Formula  Symmetry  Case  Method  Remark  Average volume per atom [Å³/atom]  expt.
CaYSe2  R-3m  -  DFT (PBEsol)  -  23.9  -
CsNaMg2P2  P4mm  -  MACE-MPA-0 (machine-learned potential)  -  27.5  -
PdCo2Pt5Ni2  P2/m  +1% uniaxial strain along [100]  PET-OMat-S (machine-learned potential)  -  13.9  -
Zr6FeHg5  Immm  -  DFT (PBEsol)  -  20.0  -
HgZnSe2  Pm  -  Stillinger-Weber (force field)  -  25.3  -
W2SnS6  P3m1  -  rev-vdW-DF2  -  19.4  -
InAl5P2As4  P3m1  P = 1.5 GPa  r2SCAN meta-GGA  -  22.5  -
Rb2AgF5  P4/mmm  uniaxial strain ∥ [100]: -0.5%  DFT (PBEsol)  -  19.6  -
InGaB2As4  P1  -  SevenNet-0+D3(BJ) (machine-learned potential)  -  18.3  -
Hf3Rh4Ni  P4/mmm  -  PET-OMat-S (machine-learned potential)  -  16.2  -
Pb4Ge3Sn  Cmm2  -  r2SCAN meta-GGA  -  33.5  -
AgCd2AlSe4  Cm  uniaxial strain ∥ [100]: +3%  DFT (PBEsol)  -  26.3  -
chromium mononitride  I4/mmm  uniaxial strain ∥ [100]: -3%  r2SCAN meta-GGA  -  8.8  unstrained CrN (Fm-3m): volume = 8.92 Å³/atom (diffraction)
BaLa5Te8  I-4  -  HSE06 hybrid DFT  -  33.2  -
AlGaN2  P3m1  P3m1-ordered, unlike-pair fraction 50%  DFT (PBEsol)  -  10.9  -
hafnium trisulphide  P21/m  uniaxial strain ∥ [010]: +0.5%  r2SCAN+D3(BJ)  -  20.3  -
In7GaSe4S4  P3m1  at 0.5 GPa  rev-vdW-DF2  -  27.2  -
L10 PtFe  P4/mmm  -  DFT (PBEsol)  not the ground state  13.3  volume = 13.80 Å³/atom (diffraction)
OsRuRh8  P2/m  -3% isotropic strain within the (100) plane  r2SCAN meta-GGA  -  13.1  -
IrNi3Cu2  P-3m1  -  DFT (PBEsol)  -  11.4  -
Zr2WRu3Si3  Amm2  +3% biaxial strain in the (001) plane  MACE-MPA-0 (machine-learned potential)  -  15.7  -
Hf2PtS6  P-3m1  -  PET-OMat-S+D3(BJ) (machine-learned potential)  -  20.2  -
Ti2V3Fe  R-3m  -  r2SCAN meta-GGA  -  14.0  -
In2SnGeGa2Se6  Amm2  -  PET-OMat-S (machine-learned potential)  -  24.5  -
CoAu2AgIn  P3m1  -  DFT (PBEsol)  -  17.9  -
Cd4SnTe5  R-3m  -  DFT (PBEsol)  -  27.7  -
rhombohedral lanthanum gallium oxide  -  -  r2SCAN meta-GGA  -  11.8  volume = 11.91 Å³/atom (diffraction)
SiSSe  Pm  -  DFT-LDA  -  21.7  -
AgCdSbSe2  P21/m  -  MS-PBEl  -  26.1  -
Cu2TiN2  P-3m1  -  r2SCAN+SOC  -  10.1  -
cobalt diselenide  C2/m  -  GAM  -  18.4  CoSe2 (Pa-3): volume = 16.76 Å³/atom (diffraction)
Sb2Se2Te  R3m  -  PBEsol+D3(BJ)  -  27.1  volume = 28.79 Å³/atom (diffraction)